MACE-MPA-0 (a learned potential that was trained on PBE), at its own relaxed structure and not DFT's run on beta-GaS in P63/mmc finished: V/N = 24.0 Å³ per atom [experimental value: volume = 21.57 Å³/atom (diffraction)]